Calculations on AlN (R3m, No. 160) with MVS yield a calculated smallest direct gap of 5.222 eV. Experimentally, AlN (F-43m) has a smallest direct gap of 5.93 eV (film, spectroscopic ellipsometry).
Calculations on wurtzite MgTe (-3% uniaxial strain along [11-20]) with HSE yield a calculated smallest direct gap of 3.205 eV, a hole mass (harmonic mean over directions) of 0.513 m_e, an energy relative to the unstrained cell of 3.704 meV/atom and a uniaxial stress, positive in tension of -1.178 GPa. When unstrained MgTe (β, wurtzite, P63mc) is measured, the band gap is 3.49 eV (direct).
With HSE12, we obtain for NbI₅ (P1̄, No. 2) a calculated smallest direct gap of 1.695 eV.
Calculations on Cs₂InSbI₆ (Fm3̄m, No. 225) with HSE yield a calculated smallest direct gap of 0.185 eV.
With GGA-PBEsol, we obtain for Y₆O₆TeS₂ (P3̄1m, No. 162) (on the lattice of Sm6O6TeS2) a calculated smallest direct gap of 1.921 eV.
With HSE06+D3, we obtain for C₈H₁₀N₁₄O₄ (P1̄, No. 2) (-2% biaxial strain in the (001) plane) a calculated smallest direct gap of 3.346 eV.
Calculations on montroydite (HgO) (Pnma, No. 62) (-1.6% uniaxial strain along [010]) with rev-vdW-DF2 yield a calculated smallest direct gap of 1.348 eV.
With HSE06+D3, we obtain for HfZrSeO₅ (Pm, No. 6) (-1.5% uniaxial strain along [010], other dimensions held) a calculated smallest direct gap of 1.792 eV, an energy relative to the unstrained cell of 3.334 meV/atom and a uniaxial stress, positive in tension of -4.990 GPa.